r2SCAN+D3(BJ) run on ZrSnTe4, sheet, biaxially strained in plane by +1.6% finished: computed band-gap energy = 0.00 eV
LDA run on WMoS2Se2 (space group P3m1, No. 156), (0001) biaxial strain, ε_∥ = +4.5%, ε_⊥ = 0 finished: computed band-gap energy = 0.28 eV; vs expt.: WMoS2Se2 (alloy, P63/mmc): optical gap 1.74 eV (nanostructure, UV-Vis absorbance)
GFN1-xTB (tight binding) run on Si5GeN8 (space group Pm, No. 6) finished: computed band-gap energy = 3.92 eV
HSE06 run on Li5TaO5 (space group C2/m), +0.8% uniaxial strain along [100] finished: computed band-gap energy = 5.23 eV
LDA run on La2YAl3O9 (space group Cmmm, No. 65) finished: computed band-gap energy = 3.15 eV
GW (G0W0@PBE) run on anatase HfO2 (space group I41/amd), -2% biaxial strain in the (001) plane finished: computed band-gap energy = 6.58 eV; vs expt.: unstrained HfO2 (phase not stated): band gap 5.5 eV (approximate)
GGA-PBEsol run on Cd2SeTe (space group P3m1, No. 156), (0001) biaxial strain, ε = -3% finished: computed band-gap energy = 0.00 eV
GGA-PBEsol run on 8H-carborundum finished: computed band-gap energy = 1.84 eV; vs expt.: band gap 2.86 eV (8H, indirect, exciton gap)
HSE06@PBE run on lead(II) zirconate (PbZrO3) (space group Amm2, No. 38), +1.5% [010] uniaxial strain finished: computed band-gap energy = 3.63 eV
rev-vdW-DF2 run on HgCdSe2 (space group P3m1, No. 156), 1 GPa finished: computed band-gap energy = 0.00 eV
HSE06 run on TiRuIrAl (space group P4mm), -1% uniaxial strain along [110] finished: computed band-gap energy = 0.00 eV
PBE0@PBE run on Y3GaO6 (space group Cmc21, No. 36), +1% [001] uniaxial strain finished: computed band-gap energy = 6.30 eV; vs expt.: unstrained Y3GaO6 (Cmc21): band gap 5.49 eV (powder, UV-visible absorption)
GLLB-SC run on gamma-trigermanium tetranitride (space group Fd-3m, No. 227) finished: computed band-gap energy = 3.48 eV
HSE06 run on Bi4S3Te3 (space group C2/m, No. 12) (remark: doubtful: the step to a band edge, which was taken from another method's bands, may not hold here) finished: computed band-gap energy = 0.00 eV; vs expt.: Bi2Te1.5S1.5 (alloy, R-3m): band gap 0.2 eV (ARPES at 10-80 K)
HSE06@PBE run on PbSnO2 (space group P4mm, No. 99) finished: computed band-gap energy = 1.38 eV
rev-vdW-DF2 run on PbMgSSe (space group P63mc, No. 186) finished: computed band-gap energy = 1.30 eV
HSEsol run on Li2VNbO6 (space group R3, No. 146) finished: computed band-gap energy = 3.92 eV
LDA run on Tl2Ga2SSe3 (space group P3m1, No. 156) finished: computed band-gap energy = 0.00 eV
HSE06 run on SnPbSeTe (space group R3m) finished: computed band-gap energy = 0.50 eV
HSE06@PBE run on W2Se3S (space group Cm, No. 8), (100) biaxial strain, ε_∥ = +3%, ε_⊥ = 0 finished: computed band-gap energy = 1.18 eV
LDA run on YAl5N6 (space group P3m1), +1.5% biaxial strain in the (11-20) plane finished: computed band-gap energy = 2.52 eV
GGA-PBEsol run on LiMoC2 (space group R-3m) finished: computed band-gap energy = 0.00 eV
GGA-PBEsol run on RuTiCN (space group P63mc, No. 186) finished: computed band-gap energy = 0.00 eV
GGA-PBE run on Ga2AlAsSb2 (space group P3m1, No. 156) finished: computed band-gap energy = 0.23 eV
HSE06@PBE run on ZnSnP2 (space group Aem2) finished: computed band-gap energy = 1.49 eV; vs expt.: ZnSnP2 (chalcopyrite, I-42d): band gap 1.66 eV (at Γ)
GGA-PBEsol run on RuCo2 (space group P-3m1, No. 164), constrained to the FeCo2 lattice finished: computed band-gap energy = 0.00 eV
HSE06@PBE run on demicheleite-(Br) (bismuth thiobromide), (100) biaxial strain, ε = +3% finished: computed band-gap energy = 2.52 eV; vs expt.: unstrained BiSBr (Pnma): optical gap 1.96 eV (optical absorption)
HSE06@PBE run on orthorhombic lanthanum indium oxide (space group Pnma, No. 62), +0.75% [010] uniaxial strain finished: computed band-gap energy = 4.01 eV
GGA-PBEsol run on NbIrAl2 (space group I-4m2, No. 119) finished: computed band-gap energy = 0.00 eV
HSE06 run on SiSn (space group P63mc, No. 186), (0001) biaxial strain, ε = +0.5% finished: computed band-gap energy = 0.61 eV
r²SCAN run on Li4AlGa3O8 (space group P1, No. 1), (001) biaxial strain, ε = -1.2% finished: computed band-gap energy = 4.38 eV
MS2 run on TaHf7Si8 (space group Pmmm) finished: computed band-gap energy = 0.00 eV